DFT results

| Crystal | Symmetry | System | Theory | Remark | Result | experiment |
|---|---|---|---|---|---|---|
| C3GeSi4 | P-43m, No. 215 | - | DFT (PBE) | - | bulk modulus B0 152 GPa | - |
| AgGa3Li4Mg8 | Pm-3m, No. 221 | - | PBE+D3(BJ) | - | calculated Eg 0.00 eV | - |
| Cu3Ni2 | Immm, No. 71 | (001) surface plane, thickness t = 19.0 Å | DFT (PBEsol) | - | D(E) averaged from about 0.2 eV below to about 0.2 eV above EF 1.047 states/eV per atom; highest spin magnetic moment among all atomic sites 0.437 μ_B | - |
| 1T-TiSe2 | P-3m1 | S substituting for Se, 1 in 18 | rev-vdW-DF2 | - | D(E) averaged from about 0.4 eV below to about 0.4 eV above EF 0.365 states/eV per atom | - |
| AgCuCl2 | P3m1 | (11-20) surface, 5.9 Å film | DFT (PBE) | - | γ_surf -0.02 J m⁻² | - |
| ordered AlP0.5As0.5 | Cm, No. 8 | - | DFT (PBE) | - | ΔHf -0.56 eV atom⁻¹ | - |
| S-phase Al2CuMg | - | neutral H interstitial, 32-atom supercell, referenced to the pure elements | DFT-LDA | doubtful: it includes the strain energy of another functional's geometry | ΔEf 0.11 eV | - |
| AlTaO4 (aluminum tantalate) | C2/m, No. 12 | - | MACE-MPA-0 (machine-learned potential) | - | GH 76.69 GPa; Hill-averaged Young's modulus 200.3 GPa; Poisson's ratio (Hill) 0.306; vL (polycrystal) 6.668 km s⁻¹; polycrystalline shear wave velocity 3.525 km s⁻¹; ΘD (elastic) 509.7 K | - |
| Ga6N5P | Cm, No. 8 | neutral vacancy on the Ga sublattice (site 2 of 6), periodic cell with 24 atoms | r2SCAN meta-GGA | doubtful: the moment doesn't fit the electron count, so bands are partly filled on this k-mesh | total spin moment ms of the cell 2.123 μ_B; highest spin magnetic moment among all atomic sites 0.527 μ_B | - |
| AlIn2P3 | P-3m1, No. 164 | - | DFT (PBEsol) | - | D(E) averaged from about 0.2 eV below to about 0.2 eV above EF 0.480 states/eV per atom | - |
| Ni5Pd | C2/m, No. 12 | (100) surface plane, thickness t = 3.8 Å | MACE-MPA-0 (machine-learned potential) | - | γ_surf 2.19 J m⁻² | - |
| As2B3Sb | Imm2, No. 44 | - | DFT (PBE) | doubtful: it includes the strain energy of another functional's geometry | ΔHf 0.17 eV atom⁻¹ | - |
| Ti2O3 (titanium(III) oxide) | R-3c, No. 167 | (0001) surface plane, thickness t = 9.2 Å | DFT-LDA | - | γ_surf 2.11 J m⁻² | - |
| Cu6NiPt | P4/mmm, No. 123 | Ga dopant on a Ni site, 1/4 substitution | DFT (PBEsol) | doubtful: it includes the strain energy of another functional's geometry | substitution energy E_sub -0.87 eV | - |
| BaSi2 (barium disilicide) | P6/mmm, No. 191 | - | r2SCAN+SOC | doubtful: it includes the strain energy of another functional's geometry | ΔHf -0.38 eV atom⁻¹ | BaSi2 (Pnma): formation enthalpy -140 kJ/mol (powder, Knudsen effusion vapour pressures) |
| HfSe8Sn3 | P-3m1, No. 164 | - | optB88-vdW | - | mixing energy relative to SnSe2 and HfSe2 in the P-3m1 structure 43.25 meV/atom | - |
| GeO5W | Pmma, No. 51 | - | DFT (PBE) | - | volume 12.7 Å3/atom | - |
| Al2GaN3 | P-3m1, No. 164 | (11-20) surface plane, thickness t = 8.7 Å | DFT-LDA | - | electron affinity 4.36 eV | - |
| Al2Ga3InSb6 | P3m1, No. 156 | - | PET-OMat-S (machine-learned potential) | - | bulk modulus B0 42 GPa | - |
| hexagonal lanthanum chloride | - | (0001) surface plane, thickness t = 8.6 Å | HSE06 hybrid DFT | - | calculated Eg (direct) 5.954 eV | bulk LaCl3 (P63/m): optical gap 6.53 eV (10 K, luminescence excitation spectrum) |
| Al2As2GaP | Imm2, No. 44 | (010) surface plane, thickness t = 12.0 Å | revPBE+D3(BJ) | doubtful: the cell isn't fully relaxed | γ_surf 1.16 J m⁻² | - |
| AgInSSe | R3m, No. 160 | (11-20) surface plane, thickness t = 3.8 Å | DFT (PBEsol) | - | γ_surf 0.22 J m⁻² | - |
| Se4TaW | P-6m2, No. 187 | neutral vacancy on the Se sublattice (next to 3 Ta), 24-atom supercell, referenced to the pure elements | PBE+D3(BJ) | - | ΔEf 2.94 eV | - |
| I5La3Si | P-1, No. 2 | (001) surface plane, thickness t = 9.1 Å | r2SCAN meta-GGA | - | valence band maximum below the vacuum level 3.99 eV | - |
| SnSi3 | Fmm2 | (010) surface, 4.8 Å film, hydrogen-capped | rSCAN | - | calculated Eg 1.30 eV | - |
| alpha-MoB2 | P6/mmm | neutral B vacancy, 24-atom cell, B-rich | DFT-LDA | doubtful: it includes the strain energy of another functional's geometry | ΔEf 0.11 eV | - |
| VNbO4 | P-421m | neutral H interstitial, 24-atom cell | DFT (PBEsol) | - | D(E) averaged from about 0.4 eV below to about 0.4 eV above EF 0.393 states/eV per atom; spin polarisation of the electronic states near the Fermi level 59.16 %; total spin moment ms of the cell 8.949 μ_B; highest spin magnetic moment among all atomic sites 1.792 μ_B | - |
| As3B2Ga | P3m1, No. 156 | Si dopant on a B site (site 1 of 2), 1/8 substitution | r2SCAN meta-GGA | - | a 3.654 Å; unit cell dimension c 8.950 Å; mean distance between the dopant and its 4 nearest neighbours 2.367 Å; per-atom volume change ΔV/V0 4.093 % | - |
| MoP4 | C2/c | - | DFT (PBE) | doubtful: it includes the strain energy of another functional's geometry | ΔHf -0.35 eV atom⁻¹ | - |
| Si4TaTi3 | Pmmm, No. 47 | - | vdW-DF-C09 | - | D(E) averaged from about 0.4 eV below to about 0.4 eV above EF 0.577 states/eV per atom | - |
| Al2As7Ga5 | Cm, No. 8 | - | DFT (PBEsol) | - | calculated maximum bandgap in the neighbourhood of the Fermi energy 0.650 eV; calculated ε(lowest unoccupied) − ε(highest occupied) 0.650 eV | - |
| MnS2 | Pa-3 | - | DFT-LDA | - | magnetic moment 0.33 μB per atom | - |